With r2SCAN, we obtain for Cs<sub>2</sub>CuNbSe<sub>4</sub> (Fddd, No. 70) a theoretical minimum direct band gap of 2.23 eV.
Calculations on monoclinic K₃SmAs₂S₈ (C2/c) (on the r2SCAN+rVV10 structure) with CAM-B3LYP (remark: 4f levels left out) yield a theoretical minimum direct band gap of 5.74 eV. In the lab, K3SmAs2S8 (C2/c) shows a band gap of 2.2 eV (UV/vis/NIR spectroscopy).
With DD-r2SCANH, we obtain for PtAs2 (Pa-3) (on the r2SCAN structure) a theoretical minimum direct band gap of 1.27 eV.
With HSE06, we obtain for kieserite-type FeSO<sub>4</sub>·H<sub>2</sub>O a theoretical minimum direct band gap of 4.35 eV.
With MS2, we obtain for B<sub>6</sub>P (R-3m, No. 166) a theoretical minimum direct band gap of 3.07 eV.
Calculations on Ag5IO6 (R-3c) (on the r2SCAN structure) with TASK yield a theoretical minimum direct band gap of 0.75 eV. As measured, it has a band gap of 1.4 eV (optical).
With vdW-DF3-opt2, we obtain for o-LiBH<sub>4</sub> a theoretical minimum direct band gap of 6.82 eV.
With optB86b-vdW, we obtain for zircon GdVO<sub>4</sub> a theoretical minimum direct band gap of 2.95 eV.
Calculations on MnPS<sub>3</sub> (C2/m, No. 12) (on the r2SCAN+rVV10 structure) with G₀W₀@r2SCAN yield a theoretical minimum direct band gap of 3.19 eV. In experiments on it, the optical gap is 2.94 eV (with localised transitions between d levels at lower energies, at 5 K).
Calculations on skutterudite Fe<sub>4</sub>CeP<sub>12</sub> (on the r2SCAN structure) with r2SCANh yield a theoretical minimum direct band gap of 1.20 eV. As measured, it has an optical gap of 0.23 eV (filled skutterudite, optical).
With MS2, we obtain for double perovskite La<sub>2</sub>MgTiO<sub>6</sub> a theoretical minimum direct band gap of 3.64 eV.
With DD-RSH-CAM with spin-orbit coupling, we obtain for perite PbBiO<sub>2</sub>Cl (on the r2SCAN structure) a theoretical minimum direct band gap of 3.51 eV. Measurements on it find an optical gap of 2.45 eV (at an unstated temperature, by diffuse reflectance, on a powder).
With HSE06+D3, we obtain for Ba<sub>3</sub>Bi<sub>2</sub>TeO<sub>9</sub> (P-3c1, No. 165) a theoretical minimum direct band gap of 3.20 eV.
Calculations on Cs<sub>2</sub>HgSn<sub>3</sub>S<sub>8</sub> (P2<sub>1</sub>2<sub>1</sub>2<sub>1</sub>, No. 19) with PBEsol yield a theoretical minimum direct band gap of 1.60 eV. In experiments on it, the band gap is 2.72 eV (orthorhombic).
With G₀W₀@r2SCAN, we obtain for wulfenite (PbMoO<sub>4</sub>) (on the r2SCAN structure) a theoretical minimum direct band gap of 4.51 eV.
With LAK, we obtain for Rb<sub>5</sub>Li<sub>6</sub>B<sub>11</sub>O<sub>22</sub> (C2, No. 5) a theoretical minimum direct band gap of 4.88 eV.
With PBE0, we obtain for trirutile NiTa<sub>2</sub>O<sub>6</sub> a theoretical minimum direct band gap of 5.28 eV.
Calculations on Sr<sub>2</sub>Si<sub>5</sub>N<sub>8</sub> (Pmn2<sub>1</sub>, No. 31) (on the r2SCAN structure) with G₀W₀@r2SCAN yield a theoretical minimum direct band gap of 5.13 eV. Measurements on it find an optical gap of 4.68 eV (at an unstated temperature, by diffuse reflection, on a powder).
With HSE06 with spin-orbit coupling, we obtain for zinc-blende ZnSe (F-43m) (on the r2SCAN structure) a theoretical minimum direct band gap of 2.28 eV. Experimentally, it has a band gap of 2.58 eV (298 K).
With LC-ωPBE, we obtain for bixbyite Dy<sub>2</sub>O<sub>3</sub> (on the r2SCAN structure) (remark: 4f levels left out) a theoretical minimum direct band gap of 10.79 eV. In the lab, Dy2O3 (Ia-3) shows a band gap of 4.9 eV.
Calculations on Heusler Ru<sub>2</sub>VSi with PBE0 yield a theoretical minimum direct band gap of 1.70 eV.
Calculations on ZnTe (on the r2SCAN+rVV10 structure) with DD-r2SCANH with spin-orbit coupling yield a theoretical minimum direct band gap of 2.29 eV. In experiments on it, the band gap is 2.28 eV (cubic, 300 K, direct).
Calculations on Ba<sub>2</sub>SmInSe<sub>5</sub> (Cmc2<sub>1</sub>, No. 36) with PBE (remark: 4f levels left out) yield a theoretical minimum direct band gap of 1.12 eV.
Calculations on Li<sub>2</sub>SiO<sub>3</sub> (Cmc2<sub>1</sub>, No. 36) with optB88-vdW yield a theoretical minimum direct band gap of 5.62 eV.
With r2SCAN0, we obtain for wolframite-type InNbO<sub>4</sub> a theoretical minimum direct band gap of 6.20 eV.
Calculations on Nd<sub>2</sub>Te<sub>3</sub> (Pnma, No. 62) (on the r2SCAN+rVV10 structure) with G₀W₀@r2SCAN (remark: 4f levels left out) yield a theoretical minimum direct band gap of 0.71 eV. Measurements on Nd2Te3 (Th3P4 type, I-43d) find a band gap of 0.6 eV.
With DD-r2SCANH with spin-orbit coupling, we obtain for 1T-ZrSe2 (P-3m1) (on the r2SCAN+rVV10 structure) a theoretical minimum direct band gap of 1.68 eV. In experiments on it, the smallest direct gap is 1.61 eV.
With vdW-DF2, we obtain for hercynite (FeAl<sub>2</sub>O<sub>4</sub>) a theoretical minimum direct band gap of 0.07 eV.
Calculations on cubic BAs (F-43m) with B3LYP yield a theoretical minimum direct band gap of 4.54 eV. Measurements on it find a smallest direct gap of 4.12 eV (zinc blende, 300 K, spectroscopic ellipsometry).
With LC-ωPBE, we obtain for CsErZnSe<sub>3</sub> (Cmcm, No. 63) (on the r2SCAN+rVV10 structure) (remark: 4f levels left out) a theoretical minimum direct band gap of 7.79 eV. In the lab, it shows an optical gap of 2.56 eV (for the face normal to the 10.9 Å axis, at an unstated temperature, by optical absorption, on a single crystal).
Calculations on Ba<sub>2</sub>BiFeS<sub>5</sub> (Pnma, No. 62) with r2SCAN yield a theoretical minimum direct band gap of 1.40 eV. Experimentally, it has a band gap of 1.28 eV (orthorhombic Pnma, powder, UV-vis-NIR absorption).
With G₀W₀@PBE, we obtain for ZrSe<sub>3</sub> (P2<sub>1</sub>/m, No. 11) (on the r2SCAN+rVV10 structure) a theoretical minimum direct band gap of 1.38 eV.